{"compound": "NbMoS4", "space_group": "#12", "method": "vdW-DF-C09", "E_f [eV atom⁻¹]": -1.27}
{"compound": "VNbCN", "space_group": "P3m1", "method": "PBE", "remark": "doubtful: it includes the strain energy of another functional's geometry", "E_f [eV atom⁻¹]": -0.74}
{"compound": "SnGeBi3SbSe8", "system": "2D sheet", "method": "LDA", "E_f [eV atom⁻¹]": -0.24}
{"compound": "BiSbSeTe2", "space_group": "#160", "system": "2D sheet, 1L", "method": "optB86b-vdW", "remark": "doubtful: it includes the strain energy of another functional's geometry", "E_f [eV atom⁻¹]": -0.17}
{"compound": "Sc2Hf2Cu3Ag", "space_group": "I4mm", "method": "PET-OMat-S (machine-learned potential)", "E_f [eV atom⁻¹]": -0.15}
{"compound": "Na2ZrSe3", "space_group": "#2", "method": "PBEsol", "E_f [eV atom⁻¹]": -1.24}
{"compound": "MgZn2O3", "space_group": "#8", "method": "r2SCAN", "remark": "doubtful: it includes the strain energy of another functional's geometry", "E_f [eV atom⁻¹]": -2.08}
{"compound": "rutile VO2", "space_group": "P42/mnm", "method": "PBE", "remark": "doubtful: it includes the strain energy of another functional's geometry", "E_f [eV atom⁻¹]": -2.34, "experimental value": "formation enthalpy -713 kJ/mol (tetragonal)"}
{"compound": "Bi3SbSe2Te4", "space_group": "#8", "method": "SevenNet-0+D3(BJ) (machine-learned potential)", "E_f [eV atom⁻¹]": -0.28}
{"compound": "zinc blende Sn0.5Ge0.5", "method": "AM05", "E_f [eV atom⁻¹]": 0.03}
{"compound": "CdTiO3", "space_group": "#161", "method": "PBEsol", "remark": "doubtful", "E_f [eV atom⁻¹]": -2.33, "experimental value": "CdTiO3 (hexagonal, R-3): formation enthalpy -1186.6 kJ/mol (298 K)"}
{"compound": "ordered In0.4Ga0.4Al0.2As", "space_group": "#160", "method": "PBE", "E_f [eV atom⁻¹]": -0.30}
{"compound": "ordered Hf0.25Ti0.75N", "space_group": "#12", "method": "PBE", "remark": "doubtful: it includes the strain energy of another functional's geometry", "E_f [eV atom⁻¹]": -1.75}
{"compound": "MnNi2Ge2", "space_group": "#63", "method": "PBEsol", "remark": "doubtful: it includes the strain energy of another functional's geometry", "E_f [eV atom⁻¹]": -0.16}
{"compound": "L12 Pd3Fe", "method": "SevenNet-l3i5 (machine-learned potential)", "E_f [eV atom⁻¹]": -0.13, "experimental value": "formation enthalpy -63.99 kJ/mol (high-temperature direct synthesis calorimetry)"}
{"compound": "CuPt-ordered In0.5Ga0.5Sb", "space_group": "#160", "method": "PBEsol", "E_f [eV atom⁻¹]": -0.08}
{"compound": "ordered AlAs0.25P0.75", "space_group": "#221", "method": "PBE", "E_f [eV atom⁻¹]": -0.30}
{"compound": "GeAsSe", "space_group": "#52", "system": "2D sheet, 1L", "method": "PET-OMat-S+D3(BJ) (machine-learned potential)", "E_f [eV atom⁻¹]": -0.04}
{"compound": "ordered Cd0.5Zn0.5S", "space_group": "#160", "method": "vdW-DF-cx", "remark": "doubtful: it includes the strain energy of another functional's geometry", "E_f [eV atom⁻¹]": -0.74}
{"compound": "TaNb2WO8", "space_group": "#35", "method": "PBE", "remark": "doubtful: it includes the strain energy of another functional's geometry", "E_f [eV atom⁻¹]": -2.37}
{"compound": "Ni2BiAsP2", "space_group": "#4", "method": "AM05", "remark": "doubtful: it includes the strain energy of another functional's geometry", "E_f [eV atom⁻¹]": -0.21}
{"compound": "TaN", "space_group": "P63/mmc", "method": "LDA", "remark": "doubtful: it includes the strain energy of another functional's geometry", "E_f [eV atom⁻¹]": -1.35, "experimental value": "TaN (hexagonal): formation enthalpy -251 kJ/mol (298 K)"}
{"compound": "In4TeSSe2", "space_group": "Cm", "method": "PBE+D3(BJ)", "E_f [eV atom⁻¹]": -0.44}
{"compound": "hexagonal La2O3", "method": "PBEsol", "E_f [eV atom⁻¹]": -3.52, "experimental value": "formation enthalpy -1790 kJ/mol (A-type hexagonal, 298 K)"}
{"compound": "GeCrTe3", "space_group": "#148", "system": "2D sheet, 1L", "method": "LDA", "remark": "doubtful: it includes the strain energy of another functional's geometry", "E_f [eV atom⁻¹]": -0.03}
{"compound": "rock salt SiC", "space_group": "#225", "method": "r2SCAN", "remark": "doubtful: it includes the strain energy of another functional's geometry", "E_f [eV atom⁻¹]": 0.52, "experimental value": "SiC (cubic, F-43m): formation enthalpy -66.9 kJ/mol (298 K)"}
{"compound": "HfTa2Ge4Si2", "space_group": "#3", "method": "rev-vdW-DF2", "E_f [eV atom⁻¹]": -0.32}
{"compound": "ordered Ba0.5Sr0.5HfO3", "space_group": "#44", "method": "r2SCAN", "E_f [eV atom⁻¹]": -3.64}
{"compound": "YIrAl", "space_group": "#74", "method": "SevenNet-l3i5 (machine-learned potential)", "E_f [eV atom⁻¹]": -0.89}
{"compound": "HfZr2W3N6", "space_group": "P3", "method": "PBE", "remark": "doubtful: it includes the strain energy of another functional's geometry", "E_f [eV atom⁻¹]": -1.09}
{"compound": "ZnSiSb2", "space_group": "#160", "method": "PET-OMat-S (machine-learned potential)", "E_f [eV atom⁻¹]": 0.10}
{"compound": "ordered Sb2Te0.25S2.75", "system": "2D sheet", "method": "r2SCAN", "remark": "doubtful: it includes the strain energy of another functional's geometry", "E_f [eV atom⁻¹]": -0.21}